DFT results

Cs₂H₂S₃O₁₁ (space group C2, monoclinic) by r2SCAN+rVV10 → theoretical electronic band gap 6.04 eV
TcReBr₈ (space group Pc, monoclinic) by r2SCAN+rVV10 → crystal density 5.41 g/cm^3, E_hull (compound itself excluded from the hull) 13 meV per atom, cohesive energy (E_coh) 3.12 eV per atom
Rh₂Hf₃Lu (space group Fmm2, orthorhombic) by r2SCAN (remark: the magnetic order is undecided) → maximum on-site magnetic moment 0.14 μB, volume magnetization μ0M 0.07 T, absolute value of the spin polarization at EF 9 %, energy gain of the FM state over the most stable alternative spin configuration 4 meV per magnetic atom
KAlO2 (space group I-42d) by HSE06 → theoretical electronic band gap 5.75 eV
C2N2SBr2 (space group P21/m) by r2SCAN → heat of formation 0.26 eV per atom
Pt₃Rb₂Te₄ (space group R-3m, rhombohedral) by r2SCAN → volume 35.1 Å³/atom
SnCaN₂ (space group P6₃/mmc, hexagonal) by r2SCAN → volume 13.1 Å³/atom
Bi₂Y₆Se₅S₇ (space group Pm, monoclinic) by r2SCAN+D4 → crystal density 4.64 g/cm^3
MnSe₂O₅ (space group C2/c, monoclinic) by r2SCAN+U → volume 14.2 Å³/atom [experimental value: MnSe2O5 (Pbcn): volume 14.21 Å³/atom (diffraction)]
Cr₅CsTe₆Se₂ (space group C2/m, monoclinic) by PBE → maximum on-site magnetic moment 2.90 μB, volume magnetization μ0M 0.09 T, energy gain of the FM state over the most stable alternative spin configuration -8 meV per magnetic atom
FeK₂RbO₄ (space group Fmm2, orthorhombic), double counting: following, kelvin: 1200 by PBEsol+DMFT at 1200 K → relative DMFT spectral weight of the magnetic ions at the poorer gap edge (taken as 0 for no gap or a gap set by a wide band) 39 %
MnSiTeO₆ (space group P312, trigonal) by r2SCAN+U → maximum on-site magnetic moment 4.36 μB, volume magnetization μ0M 0.00 T, energy gain of the FM state over the most stable alternative spin configuration -3 meV per magnetic atom
Cr₂C₃N₆ (space group C2/m, monoclinic) by r2SCAN+rVV10 → maximum on-site magnetic moment 2.46 μB, volume magnetization μ0M 0.00 T, energy gain of the FM state over the most stable alternative spin configuration -13 meV per magnetic atom
ScYbLa₂O₆ (space group P2₁/c, monoclinic) by r2SCAN → net magnetization 0.10 μ_B/atom
LiGeP (space group P6₃mc, hexagonal) by r2SCAN → ion-clamped dielectric constant 10.37
HgK₂Br₄ (space group P2₁/m, monoclinic) by r2SCAN+rVV10 → crystal density 4.19 g/cm^3, cohesive energy (E_coh) 2.57 eV per atom
AsSeI (space group P3m1, trigonal) by r2SCAN → net magnetization 0.00 μ_B/atom
Cu₃Cs₄F₈ (space group I4/mmm, tetragonal) by PBE → volume 24.3 Å³/atom
K2CuPdCl6 (space group P21/m) by r2SCAN+rVV10 → heat of formation -1.36 eV per atom
CuK₃O₃ (space group P6₃/m, hexagonal) by r2SCAN → volume 19.8 Å³/atom
α-PbO2-type SiO₂ by PBE → crystal density 4.22 g/cm^3, E_hull (compound itself excluded from the hull) 256 meV per atom, cohesive energy (E_coh) 6.13 eV per atom [experimental value: density 4.3 g/cm³ (seifertite); SiO2 (phase not stated): cohesive energy 1861.3 kJ/mol (atomization enthalpy from thermochemical formation enthalpies)]
Mo₄CoK₄O₁₅ (space group P-3, trigonal) by r2SCAN+U → net magnetization 0.00 μ_B/atom
Al₃Ag₄Cu₂Li₃ (space group I4/mmm, tetragonal) by r2SCAN → crystal density 6.30 g/cm^3, E_hull (compound itself excluded from the hull) 11 meV per atom, cohesive energy (E_coh) 3.11 eV per atom, density of states at the Fermi level 0.27 per eV per atom
SnPt₈Gd (space group P4/m, tetragonal) by PBE → maximum on-site magnetic moment 6.91 μB, volume magnetization μ0M 0.00 T, absolute value of the spin polarization at EF 0.0 %, energy gain of the FM state over the most stable alternative spin configuration -1 meV per magnetic atom